Simulation summary

formula	space group	system	theory	remark	result	observed
trigonal Zr$_2$HfPb$_3$Se$_9$	P3m1	-	r²SCAN	-	mean electron effective mass 0.83 electron masses	-
hexagonal MoSSe	P-6m2	ε$_{biax}$ = -0.75% in the (0001) plane	PBE+D3(BJ)	-	strain normal to the (0001) plane 0.283 %	-
hexagonal Y166	P6/mmm	ε_[0001] = -1.2%, uniaxial	SevenNet-l3i5 (machine-learned potential)	-	volume 18 Å³ per atom	-
trigonal Ge$_6$Si$_5$C	P3m1	under 10 GPa	GGA-PBEsol	-	change in volume -9.149 %	-
tetragonal Al$_4$CuRu	P4/nmm	+2% (001) biaxial strain, out-of-plane dimension fixed	PW91	-	density of states within about 0.4 eV of the Fermi level 0.442 states/eV per atom; energy relative to the unstrained cell 9.286 meV/atom; mean in-plane stress, positive in tension 4.423 GPa	-
Pd2Ni2SiGe3	Pm	-1.5% uniaxial strain along [100]	r²SCAN	-	longest distance from Si to its first shell of neighbours 2.714 Å; mean transverse strain 0.580 %	-
orthorhombic Ni$_3$FeMn$_2$	Pmmm	-	RPBE	doubtful: it includes the strain energy of another functional's geometry	formation energy 0.0 eV per atom	-
Rb2CrF6	Fm-3m	+3% biaxial strain in the (001) plane, other dimensions held	GGA-PBE	-	spin polarisation near the Fermi level 100 %; largest spin moment on one atom 1.862 μB; energy relative to the unstrained cell 4.272 meV/atom; mean in-plane stress, positive in tension 1.126 GPa	-
monoclinic MgMnCl$_2$Br$_2$	C2/m	-	rVV10	-	bulk modulus 23 GPa	-
NiAl	R-3m	-	MACE-MPA-0 (machine-learned potential)	-	volume 12 Å³ per atom	NiAl (Pm-3m): volume 11.96 Å³/atom (diffraction)
trigonal Sn$_2$S$_3$Se	P3m1	under 1.5 GPa	HSE06@PBE	-	calculated smallest direct gap 1.660 eV	-
rhombohedral ZnMg$_6$S$_7$	R-3m	-	MACE-MPA-0 (machine-learned potential)	-	lowest optical phonon at the zone centre (negative if imaginary) 50.29 cm⁻¹	-
tetragonal TaHfC$_2$	P4/mmm	-	r²SCAN	-	density 13.59 g/cm³; mean distance to the nearest neighbour 2.267 Å; lattice constant a 3.215 Å; lattice constant c 4.534 Å; mean distance from the Hf site to its 6 nearest neighbours 2.271 Å	Ta0.5Hf0.5C (alloy, rock salt, Fm-3m): density 13.6 g/cm³ (X-ray diffraction)
tetragonal AlIn$_5$As$_6$	P-4m2	under 6 GPa	HSE06@PBE	-	calculated smallest direct gap 1.066 eV	-
Al4AsP3	P-43m	-	GGA-PBEsol	without LO-TO splitting	highest zone-center phonon frequency 424 cm⁻¹	-
IrPt	Cmmm	-	revTPSS	-	volume 15 Å³ per atom	-
tetragonal Ti$_2$HfSr$_3$O$_9$	P4/mmm	-	vdW-DF	-	hole mass (harmonic mean over directions) 1.465 m_e	-
zinc-blende gallium arsenide	F-43m	-3% (001) biaxial strain, out-of-plane dimension fixed	GW (G0W0 from PBEsol)	-	calculated smallest direct gap 1.290 eV	unstrained GaAs (zincblende, F-43m): band gap 1.42 eV (298 K)
SrPbTiSnO6	Pmm2	on the lattice of BaSrTiSnO6	MACE-MPA-0 (machine-learned potential)	-	lowest optical phonon at the zone centre (negative if imaginary) -25.80 cm⁻¹	-
rhombohedral ZnY$_2$O$_4$	R3m	ε$_{biax}$ = -3% in the (11-20) plane	GGA-PBE	-	energy relative to the unstrained cell 11.88 meV/atom; mean in-plane stress, positive in tension -3.983 GPa	-
2H-tin disulfide	-	-	HSE06@PBE	-	calculated band gap 2.1 eV	band gap 2.28 eV (single crystal, XPS and inverse photoemission)
trigonal GaIn$_3$Se$_2$S$_2$	P3m1	-	PET-OMat-S+D3(BJ) (machine-learned potential)	-	shear modulus (Hill average) 16.35 GPa; Young's modulus (Hill average) 41.44 GPa; elastic constant C11 74.29 GPa; elastic constant C12 22.62 GPa; elastic constant C13 12.91 GPa; elastic constant C33 38.72 GPa	-
GaCl3	-	sheet	HSE	-	ionization potential 8.9 eV	-
cubic TaPb$_2$ScO$_6$	Fm-3m	-	AM05	-	calculated band gap 2.6 eV	-
rhombohedral Li$_2$AsTaO$_6$	R3	-	MACE-MPA-0+D3(BJ) (machine-learned potential)	without LO-TO splitting	highest zone-center phonon frequency 752 cm⁻¹	-
trigonal CrNbTiN$_3$	P-3m1	P-3m1 configuration, 33% heteroatomic pairs	DFT-LDA	-	density of states within about 0.4 eV of the Fermi level 0.527 states/eV per atom; spin polarisation near the Fermi level 7.79 %; largest spin moment on one atom 1.760 μB	-
tetragonal ZnCd$_6$S$_7$	I-4m2	-	DFT-LDA	-	volume 23 Å³ per atom	-
rhombohedral GaScO$_3$	R32	under 16 GPa	GLLB-SC	-	mean electron effective mass 0.48 electron masses	-
orthorhombic CuPdCoMn	Pmm2	-	GGA-PBE	-	net magnetic moment 1.5 μB per atom	-
Hg6S5Se	P3m1	-	GGA-PBEsol	-	volume 26 Å³ per atom	-
tetragonal cadmium sulfide	I-4m2	at the lattice parameters of MnS	DFT-LDA	-	hole mass (harmonic mean over directions) 0.287 m_e; highest zone-centre vibration of the computed cell 471.5 cm⁻¹	unstrained CdS (wurtzite, P63mc): hole mass 0.8 m_e
HfSnTi2O8	P2	-	DFT-LDA	doubtful: it includes the strain energy of another functional's geometry	formation energy -3.2 eV per atom	-